Computed values

Calculations on Pt$_2$Ni$_3$Al$_5$ (P4/mmm) with BEEF-vdW yield a calculated band gap of 0.0 eV.

Measurements on bulk AuIn2 (Fm-3m) find a band gap of 0 eV (a metal, no gap). With HSE06, we obtain for the (311) facet of blue gold (AuIn$_2$) (9.9 Å thin film) a calculated band gap of 0.0 eV.

With HSE12, we obtain for Mg$_3$Zn$_3$S$_5$Se (Cm) a calculated band gap of 4.0 eV.

With r2SCAN, we obtain for the FePTe(001) surface (P2$_1$/c) (13.7 Å thin film) a calculated band gap of 0.0 eV.

With r2SCAN, we obtain for TiSn$_7$O$_{16}$ (C2) a calculated band gap of 2.6 eV.

Calculations on TaWB$_2$ (Pm) with r2SCAN yield a calculated band gap of 0.0 eV.

When GaTe (C2/m) is measured, the band gap is 1.7 eV (monoclinic). Calculations on monoclinic GaTe with PBE0@PBE yield a calculated band gap of 2.1 eV.

With r2SCAN, we obtain for Ti2NbC (C2/m) a calculated band gap of 0.0 eV.

With HSE12s, we obtain for Ga2SeS (Pm) a calculated band gap of 2.1 eV.

Calculations on the SrMn$_2$F$_6$(010) surface (C2/m) (4.1 Å thin film) with PBEsol+DMFT (remark: not the ground state) yield a calculated band gap of 6.4 eV.

Calculations on PtSTe (Cm) with r2SCAN+D3(BJ) yield a calculated band gap of 0.0 eV.

With r2SCAN, we obtain for TiIn (Pmma) a calculated band gap of 0.0 eV.